Computed values

BeGeAs2 in R3m, (11-20) surface, 7.6 Å film by PBE+rVV10L (remark: doubtful: it includes the strain energy of another functional's geometry) => surface energy 0.86 J/m²
(001)-oriented FeSe2 surface in Pa-3, thickness t = 11.4 Å by PBEsol (remark: doubtful) => electron affinity 4.61 eV
(010)-oriented CoNiGeSi surface in Pmc2_1, thickness t = 11.8 Å by PBE => work function 4.28 eV
Ti6MoWC2N2 in C2 by PET-MAD-S 1.6 (machine-learned potential) => shear modulus (Hill average) 108.1 GPa, Young's modulus (Hill average) 274.8 GPa, highest zone-centre vibration of the computed cell 713.3 cm⁻¹, energy of mixing from Ti3WCN and Ti3MoCN in the Imm2 structure -2.919 meV/atom
willemite-II Si3N4 in I-43d, neutral vacant Si site (Va_Si), simulation box of 28 atoms by PBE0 => theoretical widest gap near the Fermi level 3.085 eV, theoretical gap between filled and empty levels 2.217 eV, net spin moment of the cell 4 μB, largest spin moment on one atom 0.527 μB; vs measured: undoped Si3N4 (amorphous): band gap 5.0 eV (stoichiometric)
Hg2GeSe4 in C2 by PBE => lattice constant a 8.232 Å, lattice constant b 11.69 Å, lattice constant c 5.819 Å, density 6.621 g/cm³, mean distance to the nearest neighbour 2.503 Å, mean distance from Hg to its 4 nearest neighbours 2.727 Å; vs measured: Hg2GeSe4 (low-temperature tetragonal, I-4): density 7.223 g/cm³ (298 K, calculated from lattice parameters, X-ray)
Mo2S3Se in C2/m by LDA => theoretical band gap 0.73 eV; vs measured: Mo2S3Se (alloy, P63/mmc): optical gap 1.79 eV (1 layer, photoluminescence)
PdTa2Se5 in Cmcm, sheet, 2 layers by optB88-vdW => density of states within about 0.2 eV of the Fermi level 0.190 states/eV per atom
ilmenite-type MgGeO3 in R-3 by PBE => density 4.769 g/cm³, mean distance to the nearest neighbour 1.921 Å, lattice constant a 5.011 Å, lattice constant c 13.93 Å, mean distance from Ge to its 6 nearest neighbours 1.933 Å; vs measured: density 4.97 g/cm³ (ilmenite), a = 4.936, c = 13.76 Å (ilmenite)
(10-11)-oriented AlB2-type NbB2 surface, thickness t = 16.6 Å by PET-OMat-S (machine-learned potential) => surface energy 1.87 J/m²
Zn2ScInAl2O8 in C2/m by HSE06 => theoretical band gap 4.45 eV
rock-salt TiN in Fm-3m, Cl substituting for N, 1 in 16 by LDA => density of states within about 0.4 eV of the Fermi level 0.396 states/eV per atom
MgAg3, (111) film, about 7 Å thick, with Ti for the outermost Mg by PBEsol (remark: doubtful) => density of states within about 0.2 eV of the Fermi level 1.077 states/eV per atom
ordered Hf0.5Zr0.5S2 in C2/m, nanosheet, 2-layer stack by r2SCAN+D3(BJ) => electron affinity 5.24 eV
Mg3SSe2 in P-3m1, (10-10) surface, 13.1 Å film by r2SCAN => electron affinity 3.40 eV
NaAgSc2Te3Se in P4/mmm by r2SCAN (remark: doubtful: the cell and its end members may not have kept one structure) => energy of mixing from NaAgSc2Te4 and NaAgSc2Se4 in the P4/mmm structure 19.05 meV/atom